Calculated properties

Calculations on OsThH6 (space group R-3m, #166) (external pressure of 4 GPa) with HSE06 (remark: without LO-TO splitting) yield a highest zone-center phonon frequency of 2151 cm⁻¹.
Calculations on Ca3MnCuO5 (space group Imm2) with AM05 yield a net magnetic moment of 0.38 μB per atom.
With PET-MAD-S 1.6+D3(BJ) (machine-learned potential), we obtain for Al5C3N (space group P63mc, #186) (-2% (0001) biaxial strain) an energy relative to the unstrained cell of 12.32 meV/atom and a mean in-plane stress, positive in tension of -9.126 GPa.
With PET-OMat-S (machine-learned potential), we obtain for AgP2 (space group P21/c) (-1% biaxial strain in the (100) plane) a volume of 18.9 Å³ per atom. As measured, unstrained AgP2 (P21/c) has a volume of 18.76 Å³/atom (diffraction).
Calculations on ordered Si0.25Ge0.75O2 (space group C2, #5) with PET-OMAD-S (machine-learned potential) yield a transverse speed of sound in a polycrystal of 2.752 km/s and an elastic Debye temperature of 362.9 K.
Calculations on Ti3N4 (space group Pnma, #62) with HSE12 yield a computed smallest direct gap of 1.325 eV.
Calculations on ordered Sc0.75Al0.25N (space group C2/m, #12) (biaxially strained by +1.5% in the (001) plane, cell otherwise fixed) with PBEsol yield an energy relative to the unstrained cell of 7.379 meV/atom and a mean in-plane stress, positive in tension of 7.606 GPa.
Calculations on AgAuPdY (space group I-4m2, #119) with PBEsol yield a bulk modulus of 123 GPa.
Calculations on CuZnSr4O6 (space group C2/m, #12) with PBEsol yield a formation energy of -2.22 eV per atom.
Calculations on Ba3SSe2 (space group P-3m1, #164) with HSE06 yield a mean electron effective mass of 0.42 electron masses.
Calculations on Ba2CN2Br2 (space group C2/m, #12) (biaxially strained by -1.5% in the (001) plane, cell otherwise fixed) with PBEsol yield a static dielectric constant of 7.8.
Calculations on CuZn2Al6 (space group P-62m) with HSE06 yield a formation energy of 0.01 eV per atom.
Calculations on InRbO2 (space group R3m, #160) with r²SCAN yield a formation energy of -1.74 eV per atom.
With r²SCAN, we obtain for CuBiS2 (space group Pnma) (at 4.5 GPa) (remark: without LO-TO splitting) a highest zone-center phonon frequency of 354 cm⁻¹.
With r²SCAN, we obtain for Sc2O2S (space group P-3m1, #164) a density of 3.783 g/cm³, a mean distance to the nearest neighbour of 2.228 Å, a lattice constant a of 3.532 Å, a lattice constant c of 6.257 Å and a mean distance from the S site to its 18 nearest neighbours of 3.112 Å.
Calculations on ordered Ga0.2Al0.8N (space group I4/m, #87) (ε_[001] = +1%, uniaxial) with PET-OMAD-S (machine-learned potential) yield a volume of 8.6 Å³ per atom.
Calculations on SnRhAgS4 (space group Imma, #74) with r²SCAN yield a lattice constant a of 7.309 Å, a lattice constant b of 7.469 Å, a lattice constant c of 10.41 Å, a density of 5.350 g/cm³ and a mean distance to the nearest neighbour of 2.432 Å.
Calculations on CdHgZn4S6 (space group P3m1) with r²SCAN yield a volume of 21.5 Å³ per atom.
Calculations on AlTi3B4 (space group Pmmm, #47) with r²SCAN yield a density of 4.328 g/cm³, a mean distance to the nearest neighbour of 2.047 Å, a lattice constant a of 3.031 Å, a lattice constant b of 3.289 Å, a lattice constant c of 8.227 Å and a mean distance from the Al site to its 2 nearest neighbours of 2.344 Å.
Calculations on Ga2ZnSeS3 (space group Cm, #8) with HSE06 yield a computed band gap of 2.67 eV.
Calculations on ordered La3AsSb0.5P0.5Bi (space group C2/m, #12) with MACE-MPA-0 (machine-learned potential) yield a volume of 32.6 Å³ per atom.
Calculations on SnInCu (space group R-3m, #166) with r²SCAN yield a volume of 21.4 Å³ per atom.
Calculations on Zn2GeSiAs4 (space group I-4) with PBEsol+D3(BJ) (remark: doubtful: it includes the strain energy of another functional's geometry) yield a formation energy of -0.09 eV per atom.
Calculations on TiRb2Cl2I4 (space group C2/m, #12) with r²SCAN (remark: without LO-TO splitting) yield a highest zone-center phonon frequency of 350 cm⁻¹.